schafarzikite-type MnSb2O4: theory against experiment

Lattice constant c. In the lab it is 5.992 Å (Pb3O4 type) and 5.997 Å (300 K, neutron powder diffraction). Calculations give 6.143 Å with PBE+U.

Highest zone-center phonon (calculated without LO-TO splitting). Experiment gives 670 cm⁻¹ (Raman). Calculations give 722 cm⁻¹ with r²SCAN+U.

Band gap. Measurements give 2.65 eV (optical band gap). Calculations give 1.89 eV with r²SCAN+U, 2.62 eV with HSE06 and 1.29 eV with r2SCAN.